Calculated properties

| Crystal | Space group | System | Theory | Remark | Result | experiment |
|---|---|---|---|---|---|---|
| ordered YSc0.5In0.5N2 | P2/m, monoclinic | (001) plane strained biaxially by -2.4% | PBEsol | - | mean electron effective mass 0.24 electron masses | - |
| AgPSe2 | C2/m, monoclinic | - | MACE-MPA-0 (machine-learned potential) | doubtful: it relaxed to a cell whose proportions differ from the given one's by over 8% | shear modulus (Hill average) 7.85 GPa; Young's modulus (Hill average) 21.32 GPa; Poisson's ratio (Hill average) 0.358; longitudinal speed of sound in a polycrystal 2.635 km/s; transverse speed of sound in a polycrystal 1.240 km/s; elastic Debye temperature 143.8 K | - |
| MnZn4S5 | P3m1, trigonal | (11-20) plane strained biaxially by -2.4% | MACE-MPA-0+D3(BJ) (machine-learned potential) | - | energy relative to the unstrained cell 7.703 meV/atom; mean in-plane stress, positive in tension -2.516 GPa | - |
| V2Ni | Fm-3m, cubic | at a pressure of 6 GPa | WC | - | density of states within about 0.2 eV of the Fermi level 1.828 states/eV per atom; mean Fermi velocity 2.426 10⁵ m/s | - |
| HfNbSi2O8 | I-4m2 | - | MACE-MPA-0 (machine-learned potential) | - | bulk modulus 204 GPa | - |
| TlCrRhO4 | C2/c, monoclinic | - | r2SCAN | - | largest spin moment on one atom 2.840 μB | - |
| ordered Zr0.5Ti0.5S2 | P21/m, monoclinic | - | SevenNet-l3i5 (machine-learned potential) | - | formation energy -1.3 eV per atom | - |
| wurtzite GaN | P63mc | - | LDA | - | calculated band gap 2.0 eV | band gap 3.44 eV (2H, direct) |
| TiMnGa2 | Cmmm, orthorhombic | - | AM05 | doubtful: it includes the strain energy of another functional's geometry | formation energy -0.3 eV per atom | - |
| monoclinic InSe | C2/m, monoclinic | +2.25% biaxial strain parallel to (010), zero out-of-plane strain | PBE+D3 | doubtful: it relaxed to a cell whose proportions differ from the given one's by over 8% | lowest optical phonon at the zone centre (negative if imaginary) 59.10 cm⁻¹ | - |
| NaN3 | C2/m | at 3 GPa | PBEsol | - | calculated band gap 4.2 eV | - |
| ordered Na0.75Li0.25S | P-3m1, trigonal | +2.4% biaxial strain parallel to (0001), zero out-of-plane strain | PBEsol | doubtful | hole mass (harmonic mean over directions) 1.252 m_e | - |
| Ga8Se5S3 | Cm | -2.4% biaxial strain in the (100) plane | PBE+D3(BJ) | - | energy relative to the unstrained cell 11.12 meV/atom; mean in-plane stress, positive in tension -3.131 GPa | - |
| Co2Pt2PdNi | C2/m, monoclinic | - | SevenNet-0 (machine-learned potential) | - | volume 13 Å³ per atom | - |
| ZrHfO4 | Cmmm | - | PBE0 | - | calculated band gap 6.0 eV | - |
| BaSc2Si2O8 | P-3c1 | - | MACE-MPA-0 (machine-learned potential) | - | volume 17 Å³ per atom | - |
| Ti2TaVSi4 | Pmmm, orthorhombic | - | PBEsol | - | formation energy -0.5 eV per atom | - |
| Si3C2Ge | P3m1 | at 1.5 GPa | PBEsol | - | density 3.907 g/cm³; change in volume -1.125 % | - |
| GaC2N | Pmm2 | - | PBE | - | density of states within about 0.2 eV of the Fermi level 0.072 states/eV per atom | - |
| SnO2 | P63mc, hexagonal | - | PBE+D3(BJ) | - | hole mass (harmonic mean over directions) 1.570 m_e | - |
| Sn6O | P-31m | at 2 GPa | PBE | - | calculated band gap 0.0 eV | - |
| Li4CuInSn2 | R-3m, rhombohedral | - | PBE | - | calculated band gap 0.0 eV | - |
| ordered AlAs0.5Sb0.5 | R3m, rhombohedral | -3% strain applied along the [0001] axis | PBEsol | - | lattice constant a 4.218 Å; lattice constant c 19.95 Å; density 4.061 g/cm³; mean distance to the nearest neighbour 2.500 Å; shortest distance from As to its first shell of neighbours 2.435 Å; longest distance from As to its first shell of neighbours 2.525 Å | - |
| wurtzite BP | - | - | PET-MAD-S 1.6 (machine-learned potential) | - | volume 12 Å³ per atom | BP (F-43m): volume 11.68 Å³/atom (diffraction) |